## rhombohedral SnAl2SrO6 [R32], at a pressure of 12 GPa
DFT-PBEsol results
calculated band gap: 0.9 eV

## trigonal HfLi2N2 [P-3m1]
hybrid DFT (HSE06) results
calculated band gap: 3.0 eV

## cubic AlN [Fm-3m]
HSE03 results
calculated band gap: 5.6 eV
lab value: AlN (P63mc): band gap 6.0 eV (direct)

## trigonal SnSSe [P-3m1], -2.4% biaxial strain in (0001), no Poisson relaxation
GW (G₀W₀@PBEsol) results
calculated band gap: 1.1 eV
lab value: SnSSe (alloy, P-3m1): band gap 1.59 eV (nanostructure, diffuse reflectance)

## trigonal Mo2S3Se [P3m1], ε_[11-20] = +0.5%, uniaxial
r2SCAN+rVV10 results
calculated band gap: 0.8 eV
lab value: Mo2S3Se (alloy, P63/mmc): optical gap 1.79 eV (1 layer, photoluminescence)

## MgZnO2 [R3m]
r2SCAN+D3(BJ)-ATM results
calculated band gap: 2.2 eV
lab value: MgZnO2 (alloy, P63mc): band gap 4.5 eV (film)

## cubic perovskite CsCaF3 [Pm-3m]
HSE06@PBE results
calculated band gap: 9.4 eV

## rhombohedral TiCdO3 [R3c]
DFT (r2SCAN) results
calculated band gap: 3.0 eV
lab value: TiCdO3 (phase not stated): band gap 2.8 eV